First-principles data

hybrid DFT (HSE06) gives SnGaZr₄C₂ in #187 a calculated electronic band gap of 0.0 eV.
PBEsol+DMFT gives a Ni₃TlO₆(010) slab in #12 (4.2 Å film) a calculated electronic band gap of 0.0 eV.
PBEsol+DMFT gives an Ir₄Fe₃Cr(100) slab in #139 (7.5 Å film) a calculated electronic band gap of 0.0 eV.
hybrid DFT (HSE06) predicts that a (10-10)-oriented slab of CuMg₅ (about 9 Å thick ({11-20} on the underlying hexagonal axes), with Ag for the outermost Mg) has a calculated electronic band gap of 0.0 eV.
HSE12s predicts that a (100) film of BaAuNiSn2 (about 9 Å thick (on the ordered crystal's own axes), with Ge for the outermost Sn) has a calculated electronic band gap of 0.0 eV.
r2SCAN+D3(BJ) predicts that a 2D sheet of H₂HgNCl in #51 (2 layers) has a calculated electronic band gap of 1.8 eV.
hybrid DFT (HSE06) gives a VMgO₃(110) slab in #63 (18.6 Å film) a calculated electronic band gap of 3.5 eV.
DFT (r2SCAN) gives Ni₂Pt₃Fe₄ in #12 a calculated electronic band gap of 0.0 eV.
DFT-PBEsol gives ZnMgSSe in #8 a calculated electronic band gap of 2.0 eV.
evGW0@PBEsol gives alpha-germanium monoselenide in #62 a calculated electronic band gap of 1.1 eV. In experiments on it, the band gap is 1.16 eV (orthorhombic).
DFT-PBEsol predicts that a Mn₆V₅Si(010) slab in #65 (18.0 Å film) (remark: doubtful) has a calculated electronic band gap of 0.0 eV.
vdW-DF3-opt1 gives an AuPt(100) slab in #65 (8.3 Å film) a calculated electronic band gap of 0.0 eV. As measured, bulk Au0.5Pt0.5 (alloy) has a band gap of 0 eV (metallic, no gap).
HISS predicts that the (100) surface of CsGdTe4 in P4/nbm (6.8 Å film) has a calculated electronic band gap of 1.8 eV.
HSE03 gives AlCu₂Hf in #194 a calculated electronic band gap of 0.0 eV.
hybrid DFT (HSE06) predicts that an In₂Ti₆N(111) slab in #225 (19.1 Å film) has a calculated electronic band gap of 0.0 eV.
hybrid DFT (HSE06) predicts that a Ca₂N₂S(010) slab in #15 (3.9 Å film) has a calculated electronic band gap of 1.0 eV.
hybrid DFT (HSE06) predicts that the (001) surface of PuSb in Fm-3m (6.2 Å film) has a calculated electronic band gap of 0.0 eV.
DFT (r2SCAN) gives Cd3ZnSTe2Se in Pm a calculated electronic band gap of 0.3 eV.
DFT-PBEsol gives Cu₅Au₄Pt in #123 a calculated electronic band gap of 0.0 eV.
DFT (r2SCAN) gives Bi₄Hf₄Cd₃Mg in #38 a calculated electronic band gap of 0.0 eV.
r2SCAN+SOC predicts that an InAu₅Pd₆(001) slab in #71 (12.5 Å film) has a calculated electronic band gap of 0.0 eV.
DFT (r2SCAN) gives an Au₂Pd₆Pt(100) slab in #12 (16.7 Å film) a calculated electronic band gap of 0.0 eV.
hybrid DFT (HSE06) gives a CuBaSeF(100) slab in #129 (8.3 Å film) a calculated electronic band gap of 2.5 eV. Measurements on CuBaSeF (P4/nmm) find a band gap of 3.0 eV (298 K, bulk, undoped).
hybrid DFT (HSE06) gives Mg2Cd2HgS5 in Cm a calculated electronic band gap of 2.3 eV.
HISS+SOC predicts that a (10-10) film of BaO (about 8 Å thick, with Pb for the outermost Ba) (remark: doubtful: the step to a band edge, which was taken from another method's bands, may not hold here) has a calculated electronic band gap of 2.6 eV.
hybrid DFT (HSE06) predicts that Bi₄CuAu₅ in #79 has a calculated electronic band gap of 0.0 eV.
hybrid DFT (HSE06) gives a zircon-type scandium vanadate(110) slab in #141 (7.2 Å film) a calculated electronic band gap of 4.0 eV. As measured, bulk ScVO4 (I41/amd) has an optical gap of 3.49 eV (77 K, lowest band of the luminescence excitation spectrum).
hybrid DFT (HSE06) gives the (110) surface of Pt8Pd in I4/mmm (11.7 Å film) a calculated electronic band gap of 0.0 eV.
hybrid DFT (HSE06) predicts that an AlRu₂Sc₃(101) slab in #123 (9.2 Å film) has a calculated electronic band gap of 0.0 eV.
hybrid DFT (HSE06) predicts that a Rh₂W(001) slab in #141 (11.5 Å film) has a calculated electronic band gap of 0.0 eV.
DFT (LDA) gives a sheet of TaSn4S5Se5 in Cm (1 layer) a calculated electronic band gap of 0.0 eV.
HSE12s gives a Pd₅PtGeSi₂(010) slab in #38 (22.3 Å film) a calculated electronic band gap of 0.0 eV.